Relaxed structures from a DFT study of B on Hf's site in HfO2 (P42/nmc)

They can include metastable forms and reference structures, such as a clean host or a free molecule. Learned potentials proposed many of the starting structures, and made any amorphous part.

A periodic cell (BHf19O40, charge +1), relaxed in r2SCAN with forces of up to 0.26 eV/Å left:
60
Lattice="3.5764 7.1528 -5.2019 3.5764 7.1528 5.2019 7.1528 -3.5764 -5.2019" pbc="T T T"
O 9.761 2.577 -8.17
O 8.148 4.586 -7.555
Hf 6.38 4.481 -6.612
Hf 9.938 4.575 -6.364
O 9.816 2.668 -5.505
O 6.171 6.171 -5.524
O 13.396 9.999 -5.5
O 6.272 2.857 -5.43
O 9.754 6.428 -5.353
O 7.911 0.998 -4.965
O 8.146 4.533 -4.966
O 11.842 7.951 -5.022
O 7.772 8.128 -4.797
Hf 8.159 -0.792 -4.035
Hf 4.387 6.225 -3.955
Hf 8.009 6.297 -3.976
Hf 11.625 9.803 -4.004
Hf 4.559 2.711 -3.899
Hf 8.077 2.754 -3.895
Hf 4.671 -0.843 -3.772
Hf 8.068 9.899 -3.849
Hf 11.477 6.319 -3.734
O 6.27 10.317 -3.031
O 9.931 2.732 -2.906
O 6.287 6.366 -2.882
O 6.26 2.775 -2.817
O 9.893 9.811 -2.844
O 6.504 -0.93 -2.741
O 9.632 6.472 -2.742
O 8.062 1.152 -2.381
O 4.491 4.508 -2.443
O 8.035 4.466 -2.373
O 8.207 11.773 -2.431
O 11.602 7.987 -2.337
O 4.558 0.832 -2.198
O 4.499 7.617 -2.142
O 7.915 8.411 -2.146
B 5.84 7.224 -1.719
O 6.648 8.427 -1.459
Hf 6.351 11.856 -1.51
Hf 2.702 4.566 -1.419
Hf 2.671 0.905 -1.294
Hf 6.383 0.915 -1.338
Hf 6.248 4.404 -1.281
Hf 9.761 4.585 -1.319
Hf 9.81 8.116 -1.162
O 5.894 6.33 -0.571
O 2.548 2.78 -0.458
O 6.306 2.603 -0.217
O 9.887 6.231 -0.165
O 7.677 11.496 0.149
O 4.525 4.429 0.18
O 7.879 4.574 0.266
O 1.05 0.905 0.421
O 8.382 8.066 0.434
O 4.194 8.17 0.425
Hf 4.56 6.282 1.138
O 6.28 9.735 2.052
O 6.311 6.471 2.163
O 4.405 8.289 3.007
